HSE06 run on ordered PbS0.5Se0.5 (space group I41/amd) finished: calculated direct gap Eg,dir = 0.796 eV; vs experimental value: PbS0.5Se0.5 (alloy, Fm-3m): band gap 0.33 eV (300 K)